DFT results

3C-CSi (ε_[110] = +1%, uniaxial) was studied in WC (remark: doubtful: the result may have an error that comes from the set-up or the analysis), where its mean electron mass equals 0.30 m_e. Measurements on unstrained CSi (zincblende, F-43m) find an electron mass of 0.31 m_e.
Within LDA, AlGa2N3 in Imm2 is found to have a mean electron mass of 0.24 m_e.
zinc blende SeZn in F-43m was studied in r2SCAN, where its mean electron mass equals 0.13 m_e. In experiments on it, the electron mass is 0.17 m_e (zincblende, 300 K, density-of-states).
Tl2CdCl4 in I4/mmm (on the lattice of Cs2CdCl4) was studied in PBEsol, where its mean electron mass equals 0.41 m_e.
Within BLYP, cubic BN (+2% equibiaxial strain in (001), other strain components zero) is found to have a mean electron mass of 0.41 m_e.
CdInGaTe4 in I-4 was studied in LDA, where its mean electron mass equals 0.08 m_e.
LiRbSe in P4/nmm was studied in LDA, where its mean electron mass equals 0.25 m_e.
MgTe3Zn2 in P3m1 was studied in PBEsol, where its mean electron mass equals 0.10 m_e.
Within optB86b-vdW, ZnTe in F-43m (-1.2% biaxial strain in the (001) plane) is found to have a mean electron mass of 0.08 m_e. Experiment gives unstrained ZnTe (F-43m) an electron mass of 0.12 m_e (average weighted mass).
Within LDA, Al2SeS in R3m is found to have a mean electron mass of 0.42 m_e.
zinc blende CdS was studied in GLLB-SC, where its mean electron mass equals 0.17 m_e. Experiment gives CdS (wurtzite, P63mc) an electron mass of 0.21 m_e (300 K).
wurtzite ZnS in P63mc (at 2.5 GPa) was studied in mBJ, where its mean electron mass equals 0.27 m_e. Measurements on ZnS (P63mc) at ambient pressure find an electron mass of 0.28 m_e (experimental value quoted from Madelung's 1992 compilation).
Within PBE, Li3P in Fm-3m is found to have a mean electron mass of 0.45 m_e.
Within WC, rock salt BrNa in Fm-3m (under biaxial strain of -1% in the (110) plane) is found to have a mean electron mass of 0.31 m_e.
Pb3STe2 in P-3m1 was studied in PBEsol, where its mean electron mass equals 0.12 m_e.
AlIn2P2Sb in I-4m2 was studied in PBE, where its mean electron mass equals 0.06 m_e.